DFT results

1. Li5HfP3 (C2/c): PET-OMat-S (machine-learned potential) bulk elastic modulus 46 GPa
2. CoPd (Pm-3m): DFT-PBE V/N 14 Å^3/atom
3. CuCoW₂O₈ (C2/c, monoclinic): DFT-r2SCAN total magnetic moment per atom 0.0 μB per atom
4. SnNb₂CGe₂ (I-4m2, tetragonal): DFT-r2SCAN V/N 20 Å^3/atom
5. CsCl-type TiZn: DFT-PBE V/N 16 Å^3/atom
6. TiTaVSi6 (P2): SevenNet-l3i5 (machine-learned potential) V/N 14 Å^3/atom
7. CdZnGeO₄ (Imma, orthorhombic), under biaxial strain of +1.5% in the (010) plane: DFT-PBEsol strain energy Es 3.656 meV atom⁻¹, mean biaxial stress (tension positive) 3.525 GPa
8. La₂CoCuSb₄ (P-4m2, tetragonal): DFT-PBEsol (remark: doubtful) maximum atom-resolved spin moment 0.684 μ_B
9. Y₅AlN₆ (P31m, trigonal): HSE06@PBE calculated minimum direct energy gap 2.722 eV
10. kyawthuite (BiSbO₄), under biaxial strain of +2% in the (001) plane: DFT-PBEsol V/N 13 Å^3/atom [experiment: unstrained BiSbO4 (C2/c): volume 12.86 Å³/atom (293 K, diffraction)]
11. Ga₂AlSbAs₂ (P3m1, trigonal): WC V/N 25 Å^3/atom
12. SnGe₇ (I-42m, tetragonal): GFN1-xTB (tight binding) V/N 25 Å^3/atom